Simulation summary

Crystal; Symmetry; System; expt.; Functional; Remark; Result
Cs2TlVSe4; I-42m; -; -; r2SCANh; -; atomic volume 36 Å^3/atom
ordered Mg0.8Cd0.2S; I-4m2; -; -; mBJ; -; hole conductivity effective mass (directional harmonic mean) 1.169 mₑ
Sr2Ag2MgO2Se2; I4/mmm; -; -; DFT (r2SCAN); -; formation energy from the elements -1.9 eV/atom
Hf2ZrNbN4; P-6m2; -; -; DFT (r2SCAN); -; formation energy from the elements -1.7 eV/atom
ordered Hf0.75Zr0.25O2; P2/m; -; -; DFT (r2SCAN); doubtful; m_e* 0.98 mₑ
NiAl2S4; C2/m; -; -; r2SCAN+rVV10; doubtful; m_e* 1.49 mₑ
CdHgSeTe; Pm; [001] axis strained by +1.6%, remaining dimensions unchanged; -; DFT (r2SCAN); without LO-TO splitting; top zone-centre optical mode 165 cm^-1
Ba5Ta4O15; P-3m1; uniaxially strained by -1.6% along [1-100]; unstrained Ba5Ta4O15 (P-3m1): volume = 14.23 Å³/atom (diffraction); r2SCAN50; -; atomic volume 14 Å^3/atom
Na3TeF; Pm-3m; [111] axis strained by +3.6%, remaining dimensions unchanged; -; EV93; -; "mean clamped-ion dielectric constant 3.858; orientationally averaged refractive index in the long-wavelength limit 1.964; n_e − n_o 0.024"
V4Pt; R-3m; -; -; r2SCAN+SOC; -; atomic volume 13 Å^3/atom
AuGeAs; R3m; -; -; PET-OMat-S (machine-learned potential); -; formation energy from the elements 0.0 eV/atom
PtPd2Al; P4/mmm; -; -; hybrid DFT (HSE06); -; atomic volume 15 Å^3/atom